Calculated properties

K$_{6}$NBr$_{3}$ (space group No. 225) was studied in PET-MAD-S 1.6 (machine-learned potential), where its lowest optical phonon at the zone centre (negative if imaginary) equals -60.75 cm⁻¹. InAlSb2 (space group P3m1) (+2.4% biaxial strain in the (0001) plane, other dimensions held) was studied in SevenNet-0 (machine-learned potential), where its energy relative to the unstrained cell equals 11.16 meV/atom and its mean in-plane stress, positive in tension equals 2.138 GPa. Within DFT (LDA), CsKF$_{2}$ (space group No. 166) (in the unit cell of CsAgF$_{2}$) is found to have a mean electron effective mass of 0.58 electron masses. rock-salt chromium nitride (space group No. 225) was studied in DFT-r2SCAN (remark: not the ground state), where its density of states within about 0.2 eV of the Fermi level equals 0.294 states/eV per atom, its mean Fermi velocity equals 2.795 10⁵ m/s, its spin polarisation near the Fermi level equals 72.81 % and its largest spin moment on one atom equals 2.870 μB. Experiment gives CrN (Fm-3m) an ordered moment of 2.4 μB (for Cr, in the orthorhombic phase below the Néel point, by neutron diffraction). Within DFT-r2SCAN, Zr$_{7}$P$_{4}$O$_{8}$ (space group No. 2) is found to have a hole mass (harmonic mean over directions) of 1.152 m_e. VFeCoGe (space group No. 216) (-0.75% [111] uniaxial strain) was studied in PET-OMat-S (machine-learned potential), where its energy relative to the unstrained cell equals 0.580 meV/atom and its uniaxial stress, positive in tension equals -2.018 GPa. L12 NbRu$_{3}$ (at a pressure of 5 GPa) was studied in DFT-PBEsol, where its volume equals 14 Å³ per atom. Within DFT-r2SCAN, ZnAl2O4 (space group Fd-3m) (on the lattice of ZnGa2O4) is found to have a shear modulus (Hill average) of 98.33 GPa, a Young's modulus (Hill average) of 239.6 GPa, an elastic constant C11 of 224.5 GPa, an elastic constant C12 of 100.3 GPa and an elastic constant C44 of 133.8 GPa. Experimentally, unstrained ZnAl2O4 (Fd-3m) has a Young's modulus of 230 GPa (ceramic). Experimentally, unstrained ZnAl2O4 (gahnite, Fd-3m) has a shear modulus of 95.1 GPa (Voigt-Reuss-Hill average, Brillouin scattering). Experimentally, unstrained ZnAl2O4 (spinel, Fd-3m) has a C11 of 295 GPa (single crystal, 298 K, Brillouin scattering), a C12 of 163 GPa (single crystal, 298 K, Brillouin scattering) and a C44 of 139 GPa (single crystal, 298 K, Brillouin scattering). fcc copper was studied in DFT-PBE, where its volume equals 12 Å³ per atom. Experimentally, it has a volume of 11.81 Å³/atom (diffraction). In$_{2}$AlAs$_{3}$ (space group No. 119) was studied in DFT-r2SCAN, where its calculated band gap equals 0.8 eV. Within DFT (LDA), LiAg$_{2}$ (space group No. 10) (+1% [010] uniaxial strain) is found to have a density of states within about 0.2 eV of the Fermi level of 0.253 states/eV per atom, an energy relative to the unstrained cell of 0.254 meV/atom and a uniaxial stress, positive in tension of 0.604 GPa. A sheet of BiSbTe3 was studied in DFT-PBE, where its ionization potential equals 5.2 eV. GaAl2P2As (space group Cm) was studied in DFT-PBEsol, where its calculated smallest direct gap equals 1.457 eV. Al2S3 (space group R-3c) (+1.5% biaxial strain in the (0001) plane) was studied in DFT-PBE, where its static dielectric constant equals 17. rhombohedral B6 Co6 Er1 Ni6 (space group No. 166) was studied in DFT-PBE, where its lattice constant a equals 9.410 Å and its lattice constant c equals 7.343 Å. RbSO2F (space group P21/m) (+2% biaxial strain in the (001) plane) was studied in DFT-PBEsol, where its lattice constant a equals 4.820 Å, its lattice constant b equals 6.047 Å, its lattice constant c equals 7.067 Å, its density equals 2.844 g/cm³, its mean distance to the nearest neighbour equals 1.829 Å and its shortest distance from S to its first shell of neighbours equals 1.478 Å. When RbSO2F (P21/m) is measured, a = 7.175, b = 5.859, c = 4.842 Å (on the paper's own axes). GaAlPSb (space group No. 160) was studied in rSCAN (remark: doubtful), where its density of states within about 0.2 eV of the Fermi level equals 0.017 states/eV per atom. Within DFT-PBE, TaNbC$_{2}$ (space group No. 187) is found to have a volume of 11 Å³ per atom. RuPdTi$_{2}$Ge$_{4}$ (space group No. 6) was studied in DFT-PBEsol, where its calculated band gap equals 0.0 eV. An atomically thin sheet of BiSbGa$_{2}$Te$_{6}$ (+1.5% equibiaxial in-plane strain) was studied in DFT (LDA), where its hole mass (harmonic mean over directions) equals 0.873 m_e. PtPdNi2 (space group Cm) (spins alternating (100) planes) was studied in DFT (LDA), where its volume equals 12 Å³ per atom. AuCu$_{5}$Sn$_{6}$ (space group No. 164) (under biaxial strain of +3% in the (10$\bar{1}$0) plane) was studied in PET-OMat-S (machine-learned potential), where its energy relative to the unstrained cell equals 10.10 meV/atom and its mean in-plane stress, positive in tension equals 2.563 GPa. Within DFT-PBE, delafossite copper aluminum oxide (space group No. 166) (under biaxial strain of -1.2% in the (0001) plane) is found to have an energy relative to the unstrained cell of 3.408 meV/atom and a mean in-plane stress, positive in tension of -4.197 GPa. Within DFT-PBE, Ga$_{5}$SbP$_{2}$As$_{4}$ (space group No. 146) (remark: doubtful: it includes the strain energy of another functional's geometry) is found to have a formation energy of -0.2 eV per atom.